Task: estimate the HSE06 result for NaGdSiS4 in P21.
Answer: net magnetic moment 0.0 μB/atom

Task: estimate the the RPA on the volume (on PBEsol's orbitals) result for Fe2SeS3 in Pc.
Answer: volume by the RPA 14.33 Å³ per atom

Q: What does HSE06 give for K2NiF4-type Rb2MgF4 in I4/mmm?
A: The calculated band gap is 8.4 eV.

Q: What does HSE06, on r2SCAN's cells give for Cs2AgTaSe4 in C2?
A: The HSE06 gap's slope with pressure is -22.1 meV per GPa.

Task: estimate the r2SCAN+rVV10 result for CsFeBr4 in I41/a.
Answer: largest atomic moment 3.78 μB, magnetisation 0.00 T and lead of parallel spins over the best other order -4 meV per magnetic atom

Q: What does HSE06 give for CsKPt3Se4 in Cmme?
A: The calculated least direct gap is 2.09 eV.

Q: What does r2SCAN+rVV10 give for CsTl2BrF2 in P-3m1?
A: The density is 6.78 g/cm³ and the cohesive energy is 3.33 eV/atom.

Task: estimate the PBE result for TlCaI3 in Cmcm.
Answer: density 4.99 g/cm³, energy above competing phases 14 meV/atom and cohesive energy 2.82 eV/atom

Task: estimate the PBE result for AlSbO4 in P-421m.
Answer: volume 11 Å³/atom

Task: estimate the HSE06 result for Li6MgMoO6F2 in Fm-3m.
Answer: calculated band gap 3.9 eV

Experiment gives CsVO3 (Pbcm) a volume of 19.11 Å³/atom (diffraction).
Task: estimate the r2SCAN+U result for CsVO3 in Pbcm.
Answer: volume 19 Å³/atom

Task: estimate the PBE result for rock-salt CdTe.
Answer: net magnetic moment 0.0 μB/atom

Task: estimate the r2SCAN result for MnFePt2 in I4/mmm.
Answer: formation energy -0.5 eV/atom

Task: estimate the r2SCAN+rVV10 result for RbYMg2Se4 in R-3m.
Answer: formation energy -1.7 eV/atom

In the lab, AlAsO4 (P3121) shows a formation enthalpy of -1431.1 kJ/mol (298.15 K).
Task: estimate the r2SCAN result for AlAsO4 in P3121.
Answer: formation energy -2.2 eV/atom

Experiment gives Ca(N3)2 (Fddd) a formation enthalpy of 3.5 kcal/mol (298 K).
Q: What does r2SCAN+rVV10 give for Ca(N3)2 in Fddd?
A: The formation energy is -0.3 eV/atom.

Task: estimate the r2SCAN+rVV10 result for LuTeF in P63/mmc.
Answer: net magnetic moment 0.0 μB/atom

Q: What does r2SCAN give for PdPt2Zn in Cmmm?
A: The formation energy is -0.4 eV/atom.

Q: What does r2SCAN give for Ca3La4Rh3 in I-43d?
A: The net magnetic moment is 0.0 μB/atom.

Experimentally, CaSiO3 (phase not stated) has a density of 2.915 g/cm³ (293 K).
Task: estimate the PBE result for tetragonal davemaoite (CaSiO3).
Answer: density 4.11 g/cm³, energy above competing phases 242 meV/atom and cohesive energy 5.94 eV/atom

Task: estimate the r2SCAN+rVV10 result for Na2TiSb2O8 in C2/m.
Answer: net magnetic moment 0.0 μB/atom

Q: What does PBE give for CaYAsTe in P21/m?
A: The calculated least direct gap is 0.49 eV.

Q: What does r2SCAN fit to orders, Monte Carlo give for Fe2GeS4 in I-42m (transition: Néel)?
A: The Néel temperature by the fit to orders is 447 K.

Q: What does r2SCAN give for Cs4CuNiS4 in I222?
A: The largest atomic moment is 1.45 μB, the magnetisation is 0.00 T and the lead of parallel spins over the best other order is -7 meV per magnetic atom.